DFT results

* rhombohedral Sr2Ga6O9S2 (R32): r2SCANh theoretical least direct gap 4.59 eV, theoretical band gap with spin-orbit coupling 4.18 eV, density 4.87 g/cm³, energy above competing phases 51 meV/atom
* orthorhombic BaCo2O4 (Cmc21): DFT-HSE06 theoretical least direct gap 2.86 eV, density 4.99 g/cm³, energy above competing phases 5 meV/atom
* triclinic La2CeTh4O13 (P1): DFT-HSE06 theoretical least direct gap 3.94 eV
* monoclinic Hg2OS (P21/c): r2SCAN+rVV10 theoretical least direct gap 0.72 eV
* tetragonal CdBeSe2 (I-42d): DFT-HSE06 theoretical least direct gap 2.81 eV
* Sc2SeS2 (C2/m): DFT-HSE06 theoretical least direct gap 1.96 eV
* orthorhombic Ca2Ga2TaN5 (Cmc21), non-spin-polarized: DFT-r2SCAN theoretical least direct gap 2.36 eV
* rhombohedral TaCN3 (R-3): r2SCAN+rVV10 theoretical least direct gap 1.73 eV
* tetragonal AgIn2SbTe2 (I-4m2): r2SCAN+rVV10 theoretical least direct gap 0.12 eV
* monoclinic Na3TbHfO5 (C2/m): DFT-r2SCAN (remark: 4f levels left out) theoretical least direct gap 4.97 eV
* tetragonal diarsenic trioxide (P-421c): HSE06+D3 theoretical least direct gap 4.48 eV, density 3.34 g/cm³, energy above competing phases 65 meV/atom [observed: As2O3 (monoclinic, P21/c): band gap = 4.0 eV; As2O3 (phase not stated): density = 3860 kg/m³ (293 K)]
* monoclinic K2Pt3TiI6Cl6 (C2/m): DFT-HSE06 theoretical least direct gap 1.36 eV, theoretical band gap with spin-orbit coupling 1.27 eV
* monoclinic Cs2ErInBr6 (C2/c): DFT-HSE06 (remark: 4f levels left out) theoretical least direct gap 4.31 eV, theoretical band gap with spin-orbit coupling 4.23 eV
* cubic lithium borocarbide (F-43m): DFT-HSE06 theoretical least direct gap 4.95 eV
* KBiIrO6 (P312): DFT-HSE06 theoretical least direct gap 1.57 eV
* trigonal MgZn2P2 (P-3m1): DFT-HSE06 theoretical least direct gap 2.17 eV
* trigonal Na2Mg6(CO3)7 (P-3): DFT-HSE06 theoretical least direct gap 7.16 eV, density 2.93 g/cm³, energy above competing phases 11 meV/atom
* Ba3CaGeN4 (C2): DFT-r2SCAN theoretical least direct gap 1.66 eV
* monoclinic manganese(III) oxyhydroxide (Cc): r2SCAN+U theoretical least direct gap 1.75 eV
* orthorhombic HfTi2N4 (Pnma): DFT-r2SCAN theoretical least direct gap 0.30 eV
* monoclinic lanthanum aluminum oxide (C2/c): r2SCANh theoretical least direct gap 6.14 eV, density 4.95 g/cm³, energy above competing phases 145 meV/atom [observed: LaAlO3 (R-3c): band gap = 5.6 eV (single crystal, optical measurement); LaAlO3 (pseudocubic perovskite, R-3c): density = 6.51 g/cm³ (single crystal, 298 K)]
* rhombohedral ScVO3 (R-3): DFT-HSE06 theoretical least direct gap 2.96 eV
* orthorhombic LaTiSbS6 (Pnma): r2SCAN+rVV10 theoretical least direct gap 0.32 eV
* orthorhombic Mg3O2Se (Imm2): r2SCAN+rVV10 theoretical least direct gap 2.98 eV
* Li6MgV3O3H6F23 (R3): DFT-HSE06 theoretical least direct gap 5.89 eV, density 1.11 g/cm³, energy above competing phases 42 meV/atom
* Mg2SbSe3Br (P-3m1): DFT-HSE06 theoretical least direct gap 1.76 eV
* orthorhombic MgCo2O3 (Cmmm): r2SCAN+U theoretical least direct gap 2.96 eV
* HgTiO3 (R3c): r2SCANh theoretical least direct gap 2.65 eV, theoretical band gap with spin-orbit coupling 2.59 eV, density 8.63 g/cm³, energy above competing phases 68 meV/atom
* tetragonal BaMgTe2 (I4/mcm): DFT-HSE06 theoretical least direct gap 1.97 eV
* tetragonal CaCuAs (P4/nmm): DFT-HSE06 theoretical least direct gap 0.38 eV
* monoclinic Y2RuO7 (C2/m): r2SCAN+rVV10 theoretical least direct gap 0.88 eV
* CuHfSnO5 (P21): r2SCAN+rVV10 theoretical least direct gap 1.12 eV